Computed values

At the DFT-r2SCAN level, CdN<sub>6</sub> (C2) shows a minimum first-shell distance around N of 1.144 Å and a maximum distance from N to its first-shell neighbors of 1.200 Å.
According to DFT-PBEsol, Sr<sub>4</sub>CuAu (P4/mmm) has an E<sub>f</sub> of -0.18 eV per atom.
According to DFT-PBEsol, In4AuSb5 (R3m) has a density of 6.323 g/cm³, a ⟨d<sub>NN</sub>⟩ of 2.774 Å, a unit-cell edge length a of 4.573 Å, a c of 55.03 Å and an average distance from the Au site to its 4 nearest neighbors of 2.683 Å.
According to DFT-r2SCAN, CdIn<sub>2</sub>SiO<sub>6</sub> (R3) (biaxially strained by +1.5% in the (0001) plane) (remark: without LO-TO splitting) has a highest phonon wavenumber at q = 0 (without LO–TO splitting) of 683 cm^-1.
At the HSE06+D3(BJ) level, Ta<sub>2</sub>AgCl<sub>12</sub> (P-1) (remark: doubtful: the average over energy may be far from the value at the Fermi level itself, and can even change the other way) shows a density of states within about 0.4 eV of the Fermi energy of 0.185 states/eV per atom.
At the DFT-r2SCAN level, WC-type zirconium monotelluride shows an atomic volume of 24.3 Å3/atom. When ZrTe (P-6m2) is measured, the volume is 23.68 Å³/atom (diffraction).
At the AM05 level, ZrAuHg<sub>4</sub> (P6/mmm) shows a density of states within about 0.2 eV of the Fermi energy of 0.456 states/eV per atom.
According to DFT-HSE06, GaN (R3m) (on the lattice of AlN) has a calculated band gap E<sub>g</sub> of 3.77 eV. Experiment gives unstrained GaN (phase not stated) a band gap of 3.4 eV (direct, approximate).
According to DFT-HSE06, NaSe (P-62m) has a density of states within about 0.4 eV of the Fermi energy of 0.267 states/eV per atom.
According to r2SCAN+SOC, InGaNBi (P3m1) has an atomic volume of 23.8 Å3/atom.
According to SevenNet-0 (machine-learned potential), Cu<sub>2</sub>MnSnTeSe<sub>3</sub> (Cm) has an E<sub>f</sub> of -0.30 eV per atom.
According to MEAM (force field), YPd (Cmcm) (-1.2% uniaxial deformation along [010]) has a lowest Γ-point phonon frequency excluding acoustic modes (imaginary reported as negative) of 14.29 cm^-1.